{"formula": "Ta2NbMoSe8", "sg": "P-6m2", "xc": "optB86b-vdW", "average DOS within approximately ±0.4 eV of the Fermi level [states/eV per atom]": 0.552}
{"formula": "tetragonal Y2Pd4Ga3Ge", "sg": "P-4m2", "case": "neutral palladium-site vacancy (V_{Pd}) (site 2 of 3), 30-site supercell", "xc": "PBEsol", "average DOS within approximately ±0.4 eV of the Fermi level [states/eV per atom]": 0.507}
{"formula": "majindeite (Mg2Mo3O8)", "measured": "a = 5.763, c = 9.877 Å (293 K, diffraction)", "xc": "r2SCAN", "lattice parameter a [angstrom]": 5.752, "cell length c [angstrom]": 10.34}
{"formula": "rhombohedral CrCl3", "sg": "R-3", "case": "two-dimensional (2D) nanosheet, 2-layer slab", "xc": "r2SCAN", "electron affinity (EA) [eV]": 4.93}
{"formula": "rhombohedral Hf4Zr2TiN7", "sg": "R3m", "xc": "HSE06", "average DOS within approximately ±0.4 eV of the Fermi level [states/eV per atom]": 0.284}
{"formula": "TiMo3Ge8", "sg": "Pm", "xc": "r2SCAN", "D_calc [g/cm3]": 7.958, "average nearest-neighbor distance ⟨d_NN⟩ [angstrom]": 2.599, "lattice parameter a [angstrom]": 6.398, "unit-cell edge length b [angstrom]": 3.444, "cell length c [angstrom]": 8.681, "β angle of the conventional unit cell [degrees]": 90.09}
{"formula": "monoclinic ZrGa2Al3(0 0 1)", "sg": "C2/c", "case": "11.7 Å thick layer", "xc": "PBEsol", "surface energy per unit area [J/m²]": 0.96}
{"formula": "TaTi5C4Si2", "sg": "P-3m1", "case": "neutral Ta vacancy, 48-atom cell, from the pure elements", "xc": "mBEEF", "remark": "doubtful: it includes the strain energy of another functional's geometry", "E_form [eV]": 5.52}